* FePdCu2 (P4mm), -1% uniaxial strain along [100]: MACE-MPA-0 (machine-learned potential) (remark: without LO-TO splitting) highest Γ-point phonon frequency 229 cm^-1
* α-GeTe, +3% uniaxial strain along [11-20]: DFT (PBEsol) (remark: without LO-TO splitting) highest Γ-point phonon frequency 123 cm^-1; vs expt.: unstrained GeTe (rhombohedral ferroelectric, R3m): highest zone-centre phonon 127 cm⁻¹ (Raman scattering)
* RePd8 (I4/mmm): r2SCAN meta-GGA (remark: without LO-TO splitting) highest Γ-point phonon frequency 217 cm^-1
* Y₂CuAu (Fm-3m, No. 225): r2SCAN meta-GGA (remark: without LO-TO splitting) highest Γ-point phonon frequency 165 cm^-1
* SrFeCoSi₂ (I-4m2, No. 119), +2.25% biaxial strain in the (001) plane, other dimensions held: PET-OMat-S (machine-learned potential) (remark: without LO-TO splitting) highest Γ-point phonon frequency 380 cm^-1
* Ag₂HgGeTe₄ (I-42m, No. 121), on the lattice of Ag2HgSnTe4: r2SCAN meta-GGA (remark: without LO-TO splitting) highest Γ-point phonon frequency 205 cm^-1
* Sc2SbBi (P63/mmc), at 2 GPa: r2SCAN meta-GGA (remark: without LO-TO splitting) highest Γ-point phonon frequency 261 cm^-1
* ordered MgS₀.₂Se₀.₂Te₀.₆ (R3m, No. 160), +1.6% uniaxial strain along [0001]: r2SCAN meta-GGA (remark: without LO-TO splitting) highest Γ-point phonon frequency 365 cm^-1
* V2Ru (I4/mmm): DFT (PBEsol) (remark: without LO-TO splitting) highest Γ-point phonon frequency 358 cm^-1
* Sr3Zn3BiAs2H3 (R3), at 10 GPa: HSE06 hybrid DFT (remark: without LO-TO splitting) highest Γ-point phonon frequency 1316 cm^-1
* Zr₂SnPtS₈ (P3m1, No. 156): r2SCAN+D3(BJ) (remark: without LO-TO splitting) highest Γ-point phonon frequency 366 cm^-1
* Ti₃Mn (Immm, No. 71), at 1.5 GPa: PET-OMAD-S (machine-learned potential) (remark: without LO-TO splitting) highest Γ-point phonon frequency 292 cm^-1
* ordered KIn₀.₅Ga₀.₅S₂ (I-4, No. 82): r2SCAN meta-GGA (remark: without LO-TO splitting) highest Γ-point phonon frequency 362 cm^-1
* NaLaIn₂Cl₆ (R3, No. 146): PET-MAD-S 1.6 (machine-learned potential) (remark: without LO-TO splitting) highest Γ-point phonon frequency 251 cm^-1
* rhombohedral WS₂, +2.4% shear strain between [11-20] and [1-100]: r2SCAN+D3(BJ) (remark: without LO-TO splitting) highest Γ-point phonon frequency 439 cm^-1; vs expt.: WS2 (P63/mmc): highest zone-centre phonon 438 cm⁻¹ (at 300 K, by infrared reflectance, on a pressed pellet)
* HfTiZrPd (P4mm, No. 99): DFT (PBEsol) (remark: without LO-TO splitting) highest Γ-point phonon frequency 246 cm^-1